Calculated properties

1. Cu4Mo5O17 in P-1: r2SCAN+U atomic volume 12.0 Å3/atom; vs experiment: volume = 12.15 Å³/atom (diffraction)
2. Y3AlN in Pm-3m, no. 221: GGA-PBEsol net magnetization 0.00 Bohr magnetons per atom
3. Tb2MgGe2 in P4/mbm, (301) surface: GGA-PBEsol surface energy 1.38 J/m^2
4. HfTi2Ge in Cmcm, no. 63: GGA-PBEsol bulk modulus B 135 GPa
5. Gd3Al5O12 in Ia-3d, no. 230, Cu interstitial: r²SCAN lattice volume expansion due to a single copper interstitial 17.3 Å^3, change in total magnetic moment of the cell on adding one Cu atom 1 Bohr magnetons
6. Bi4Cu4W7TeO32 in P1, no. 1: HSE atomic volume 13.6 Å3/atom
7. HgInAsSe in R3m: r2SCAN+rVV10 atomic volume 28.5 Å3/atom
8. Sn8Ge7MoF48 in Fmmm, no. 69: r2SCAN0 formation enthalpy -2.60 eV per atom
9. C14 ZrAl2 in P63/mmc, (10-10) surface: r²SCAN (remark: on (10−10), next to Zr) r2SCAN E_act for H2_ads dissociation 0.35 eV, r2SCAN transition-state energy for H2 dissociation -0.03 eV
10. Fe7PtN2 in P4/mmm: r²SCAN bulk modulus B 207 GPa
11. Th2S3-type Ti2O3 in Pnma: r²SCAN computed minimum direct band gap 0.36 eV
12. Nd3AgSiS7(10-11) surface in P63, no. 173: r2SCAN+rVV10 surface energy 0.91 J/m^2